Nd(HCO2)(SO4)·H2O (P41): calculated and measured properties

### Volume
| source | value | notes |
|---|---|---|
| r2SCAN+rVV10 | 10.54 Å³/atom | calculated |
| r2SCAN | 10.96 Å³/atom | calculated |
| lab | 10.94 Å³/atom | 296 K, diffraction |
| lab | 10.93 Å³/atom | 293 K, diffraction |